Computed values

| Compound | Space group | Theory | Volume per atom [Å³/atom] | measured |
|---|---|---|---|---|
| In2AlAs2Sb | Imm2 | r²SCAN | 29 | - |
| HfMoN2 | P-6m2 | PET-MAD-S 1.6 (machine-learned potential) | 13 | - |
| ZrHf5C6 | C2/m | GGA-PBE | 13 | - |
| Li3MgAg4 | Im-3m | GGA-PBE | 17 | - |
| Sc3Al2InN6 | Cm | r²SCAN | 11 | - |
| SnSi2O6 | C2 | GGA-PBEsol | 14 | - |
| MoAl12 | Im-3 | CHGNet 0.3.0 (machine-learned potential) | 17 | - |
| Be3ZnO4 | Amm2 | GGA-PBE | 9 | - |
| SiO2 | Pna21 | non-SCC DFTB (tight binding) | 14 | SiO2 (P3121): volume 12.62 Å³/atom (diffraction) |
| In3Ga3Sb2As4 | Cm | PET-MAD-S 1.6 (machine-learned potential) | 28 | - |
| Y2S3 | Pbcn | r²SCAN | 24 | Y2S3 (P21/m): volume 23.57 Å³/atom (293 K, diffraction) |
| 2H-AgCoO2 | - | r²SCAN | 11 | - |
| PdAs2 | Pa-3 | GGA-PBEsol | 18 | volume 17.87 Å³/atom (diffraction) |
| Cs3KAg2SbBi | Pm | PET-MAD-S 1.6 (machine-learned potential) | 41 | - |
| Te2MoO9 | P-3m1 | GGA-PBEsol | 14 | - |
| HfTiGe2O8 | Immm | PET-OMat-S (machine-learned potential) | 11 | - |